Calculated properties

PdSeTe in No. 156, -1.5% biaxial strain parallel to (0001) by PBE+D2 => DOS within ~0.2 eV of E$_F$ 0.469 states/eV per atom
Au$_2$Mn in No. 139, +0.8% biaxial strain parallel to (001) by optB86b-vdW => DOS within ~0.2 eV of E$_F$ 0.340 states/eV per atom, Fermi velocity averaged over the Fermi surface 7.636 10⁵ m/s, spin polarization ratio near the Fermi energy -7.30 %, maximum spin magnetic moment on a single atom 3.794 μB, strain energy E$_s$ 0.964 meV per atom, direction-averaged in-plane stress σ$_{ip}$ (positive for tension) 1.014 GPa; vs experiment: unstrained Au2Mn (I4/mmm): ordered moment = 3.6 μB (powder, for Mn, 0 K, neutron diffraction)
N$_2$NbTa in No. 187, lattice parameters set to NbVN$_2$ values by GGA-PBEsol => DOS within ~0.2 eV of E$_F$ 0.103 states/eV per atom
VW in No. 141, -4.5% (001) biaxial strain, out-of-plane dimension fixed by GGA-PBEsol => DOS within ~0.2 eV of E$_F$ 0.733 states/eV per atom, strain energy E$_s$ 120.5 meV per atom, direction-averaged in-plane stress σ$_{ip}$ (positive for tension) -33.25 GPa
B$_4$Co$_2$FeNi in No. 38, uniaxial [001] strain of -1.2% by GGA-PBEsol => DOS within ~0.2 eV of E$_F$ 0.357 states/eV per atom, spin polarization ratio near the Fermi energy 2.69 %, maximum spin magnetic moment on a single atom 0.453 μB, strain energy E$_s$ 1.530 meV per atom, uniaxial stress (tension positive) -5.404 GPa
As$_2$NiV in No. 31, uniaxial [100] strain of -1.6% by GGA-PBEsol => DOS within ~0.2 eV of E$_F$ 0.728 states/eV per atom, spin polarization ratio near the Fermi energy -18.51 %, maximum spin magnetic moment on a single atom 0.583 μB, strain energy E$_s$ 1.164 meV per atom, uniaxial stress (tension positive) -1.509 GPa
Fe$_4$Sb$_2$Zr$_3$ in No. 189, external pressure of 6 GPa by LAK => DOS within ~0.2 eV of E$_F$ 0.720 states/eV per atom
HfPt$_3$Si$_4$ in No. 6, uniaxial [100] strain of +2.4% by GGA-PBE => DOS within ~0.2 eV of E$_F$ 0.506 states/eV per atom, strain energy E$_s$ 3.562 meV per atom, uniaxial stress (tension positive) 2.930 GPa
Li2AgPb in F-43m by GGA-PBEsol => DOS within ~0.2 eV of E$_F$ 0.265 states/eV per atom, Fermi velocity averaged over the Fermi surface 10.21 10⁵ m/s
Bi$_4$GaIn$_3$ in No. 215 by DFT-LDA => DOS within ~0.2 eV of E$_F$ 0.098 states/eV per atom
HfZrN2 in P4/mmm, -3% biaxial strain in the (001) plane, other dimensions held by DFT-LDA => DOS within ~0.2 eV of E$_F$ 0.280 states/eV per atom, Fermi velocity averaged over the Fermi surface 10.73 10⁵ m/s, strain energy E$_s$ 55.37 meV per atom, direction-averaged in-plane stress σ$_{ip}$ (positive for tension) -27.73 GPa
Ag$_4$CuInSn$_2$ in No. 6 by TPSS => DOS within ~0.2 eV of E$_F$ 0.301 states/eV per atom
RuIrO4 in Cmmm, -2.25% biaxial strain in the (100) plane by LAK => DOS within ~0.2 eV of E$_F$ 0.421 states/eV per atom
Ti$_2$W$_3$ in No. 12 by AM05 => DOS within ~0.2 eV of E$_F$ 1.097 states/eV per atom
CoAuGeSi in Pmn21, -1.2% biaxial strain in the (010) plane by rev-vdW-DF2 => DOS within ~0.2 eV of E$_F$ 0.366 states/eV per atom
CNTaW in No. 160, uniaxial [0001] strain of +3% by TPSS => DOS within ~0.2 eV of E$_F$ 0.298 states/eV per atom, Fermi velocity averaged over the Fermi surface 6.808 10⁵ m/s
CdSnSb2 in P3m1, +3% uniaxial strain along [0001] by PW91 => DOS within ~0.2 eV of E$_F$ 0.294 states/eV per atom
MnMg2In in Fm-3m by GGA-PBEsol => DOS within ~0.2 eV of E$_F$ 0.647 states/eV per atom, Fermi velocity averaged over the Fermi surface 5.378 10⁵ m/s, spin polarization ratio near the Fermi energy -46.26 %, maximum spin magnetic moment on a single atom 3.735 μB
rock-salt SbSn in No. 225, uniaxial ε_[001] = +1%, ε$_⊥$ = 0 by WC => DOS within ~0.2 eV of E$_F$ 0.477 states/eV per atom, Fermi velocity averaged over the Fermi surface 13.10 10⁵ m/s
FeMnNi in No. 107, +1.5% biaxial strain parallel to (001) by GGA-PBEsol (remark: doubtful) => DOS within ~0.2 eV of E$_F$ 1.417 states/eV per atom, spin polarization ratio near the Fermi energy 8.82 %, maximum spin magnetic moment on a single atom 0.294 μB, strain energy E$_s$ 30.87 meV per atom
Cd5Se2Te3 in R-3m by rSCAN => DOS within ~0.2 eV of E$_F$ 0.224 states/eV per atom
BFeNi in No. 46, +3.6% (001) biaxial strain, out-of-plane dimension fixed by WC => DOS within ~0.2 eV of E$_F$ 0.773 states/eV per atom, spin polarization ratio near the Fermi energy -37.20 %, maximum spin magnetic moment on a single atom 2.009 μB
alpha-NiS in No. 194, +1.2% biaxial strain parallel to (0001) by r²SCAN => DOS within ~0.2 eV of E$_F$ 0.633 states/eV per atom, Fermi velocity averaged over the Fermi surface 3.521 10⁵ m/s, strain energy E$_s$ 2.568 meV per atom, direction-averaged in-plane stress σ$_{ip}$ (positive for tension) 2.824 GPa
GaGe$_2$SbTe$_5$ in No. 156, +3% biaxial strain parallel to (0001) by LDA+SOC (remark: doubtful) => DOS within ~0.2 eV of E$_F$ 0.253 states/eV per atom